Simulation summary

Au6As2O6SeS [R3], fixed Ag6As2O6SeS cell | HSE06 | calculated minimum vertical band gap 2.162 eV
Ag2In2SeSTe2 [P1] | MACE-MPA-0+D3(BJ) (machine-learned potential) | Hill shear modulus 11.27 GPa | Young's modulus E in the Hill approximation 31.21 GPa | maximum phonon frequency at Γ (simulation cell) 286.7 cm-1 | energy relative to the composition-weighted average of AgInSTe and AgInSeTe in their Cc forms 0.170 meV per atom | Poisson's ratio (Voigt–Reuss–Hill average) 0.385 | speed of sound (longitudinal, polycrystalline) 3.248 km/s
wurtzite CdS, +1% [11-20] uniaxial strain | PBEsol (remark: without LO-TO splitting) | ω_max(Γ) 295 cm-1 [lab value: CdS (F-43m): highest zone-centre phonon 246 cm⁻¹ (film, 4.1 nm, 100 K, in situ resonant Raman)]
BaSrAuAs [F-43m] | PBEsol on HSE06 bands with spin–orbit coupling | one-third of the trace of the electron mobility tensor at 300 K 425.5 cm² V⁻¹ s⁻¹ | isotropically averaged hole mobility (T = 300 K) 147.2 cm² V⁻¹ s⁻¹